DFT results

According to r2SCAN, orthorhombic RhTiSi (Pnma, no. 62) has an orientationally averaged coefficient of linear thermal expansion α_L at room temperature from fully quasiharmonic r²SCAN calculations of 8.3 ppm/°C and a r²SCAN fraction of the positive part of CTE(300 K) compensated by modes with γ_i < 0 of 0.00 %.
At the r²SCAN+rVV10 level, a (114)-oriented tetragonal Ga3AgP2Te2 surface (P-4m2, no. 115) shows an E_vac − E_VBM (semilocal DFT) of 4.73 eV and an electron affinity E_ea calculated with a semilocal XC functional of 4.25 eV.
According to r²SCAN, from the Fermi surface, hexagonal nickel antimonide has a ⟨ħω_p⟩ of 6.46 eV.
According to HSE06, corundum-type In2O3 (R-3c) has a theoretical minimum direct band gap of 2.74 eV. As measured, In2O3 (Ia-3) has an optical gap of 3.7 eV (roughly, the onset of strong absorption, above a weak onset, at an unstated temperature).
At the r²SCAN+rVV10 level, monoclinic Tl2Te5 (C2/m, no. 12) shows a modulus of elasticity in shear of 9 GPa and a Young's modulus (Y) of 23 GPa.
At the r2SCAN level, a (102)-oriented orthorhombic RhDySi surface (Pnma, no. 62) shows an E_surf of 1.6 J m⁻².
At the PBEsol level, IrB (P-6m2) shows a cell volume per atom of 11 Å³ per atom.
According to HSE06, orthorhombic SrO3 (Aea2, no. 41) has an n-type Fermi surface complexity factor N_v*K* from HSE06 of 1, a HSE06 electron effective mass along the lightest direction of 0.80 m0, a HSE06 electron effective mass along the heaviest direction of 1.58 m0, a min[E_CB2(k) − E_CB1(k)] for k near the CBM (HSE06) of 0.34 eV, an assured electron complexity factor (HSE06) of 1 and an assured DOS mass m_d* for electrons from HSE06 of 1.19 m0.